First-principles data

When sodium tantalate (NaTaO₃) (space group C2/m) is calculated with r2SCAN+rVV10, the calculated Eg is 4.2 eV. In the lab, NaTaO3 (perovskite) shows a band gap of 4.0 eV (approximate value).
We ran DFT-r2SCAN on ScNi₃Ge₂ (space group P6₃/mmc) and found that its calculated Eg is 0.0 eV.
We ran DFT-HSE06 on Lu₂Te₅O₁₃ (space group P1̄) and found that its calculated Eg is 4.2 eV.
When CuPt-ordered Ga₀.₅Al₀.₅As is calculated with G0W0 with spin-orbit coupling, the calculated Eg is 1.9 eV.
When La16Pd15SnSb32 (space group I-42m) is calculated with r2SCAN+rVV10, the calculated Eg is 0.0 eV.
We ran an optimally tuned hybrid with spin-orbit coupling on orthorhombic lanthanum yttrium oxide (space group Pnma) and found that its calculated Eg is 7.0 eV.
When CuNbO₃F (space group P1̄) is calculated with DFT-r2SCAN, the calculated Eg is 1.8 eV.
When Y₃GaO₆ (space group Ia3̄) (no spin) is calculated with DFT-r2SCAN, the calculated Eg is 2.5 eV. When Y3GaO6 (Cmc21) is measured, the band gap is 5.49 eV (powder, UV-visible absorption).